We ran DFT-PBEsol on a Hg-for-Zn substitution (site 3 of 3) in trigonal Mg3Zn3S5Se (P3m1, no. 156) (sublattice concentration 1/9) and found that its a-axis length is 3.939 angstrom, its c-axis length is 19.38 angstrom, its ⟨dNN⟩ (dopant site, 4-fold coordination) is 2.587 angstrom and its relative change in mean atomic volume is 1.461 %. When a neutral N vacancy (next to 2 Hf, 2 Ti and 2 Zr) in monoclinic Hf2ZrTi2N5 (C2/m, no. 12) (30-atom supercell) is calculated with DFT-r2SCAN, the average outward displacement of the defect's nearest neighbors is 0.033 angstrom and the largest atomic shift in the host crystal is 0.056 angstrom. When In2GaP3 (P3m1) (under +0.5% of biaxial strain in the (0001) plane ({111} on the underlying cubic axes)) is calculated with B3LYP, the calculated maximum gap around the Fermi energy is 1.708 eV and the calculated occupied-unoccupied gap is 1.708 eV. We ran DFT-PBE on a Se-for-S substitution (site 2 of 5) in a sheet of Hf2Zr3S10 (sublattice concentration 1/20) and found that its conduction band minimum below the vacuum level is 5.2 eV. When the (010) surface of monoclinic Si2GeN4 (P21/m, no. 11) (7.4 Å thick film) is calculated with DFT-PBE, the ionisation energy is 5.8 eV. Experimentally, SiO2 (P41212) has a volume of 14.40 Å³/atom (338 K, diffraction). When low cristobalite (silicon(IV) oxide) is calculated with SevenNet-l3i5+D3(BJ) (machine-learned potential), the volume per atom is 14 Å^3/atom. When a (100)-oriented slab of Au3In (thickness of about 7 Å, with substitution of the outermost Au by Li) is calculated with DFT-PBE, the calculated band gap is 0.0 eV. When the (100) surface of orthorhombic barium dihydride (6.6 Å thick film) is calculated with WC (remark: doubtful: it includes the strain energy of another functional's geometry), the surface formation energy is 0.4 J/m2. When a Mg-for-Al substitution (site 2 of 4) in monoclinic Al7P3As4 (C2, no. 5) (sublattice concentration 1/14) is calculated with PET-OMat-S (machine-learned potential), the substitution energy E_sub is 0.7 eV. We ran DFT (LDA) on the (010) surface of orthorhombic aluminum orthoniobate (AlNbO4) (Pnc2, no. 30) (9.2 Å thick film) (remark: doubtful: it includes the strain energy of another functional's geometry) and found that its surface formation energy is 2.3 J/m2. We ran PBE+D4 on monoclinic Li3PSeS3 (Cm, no. 8) (remark: doubtful) and found that its directionally averaged hole effective mass (harmonic mean) is 1.265 m_e. When the (11-20) surface of rhombohedral Pb5SSe2Te2 (R3m, no. 160) (4.4 Å thick film) is calculated with PW91 (remark: doubtful: it includes the strain energy of another functional's geometry), the surface formation energy is 0.2 J/m2.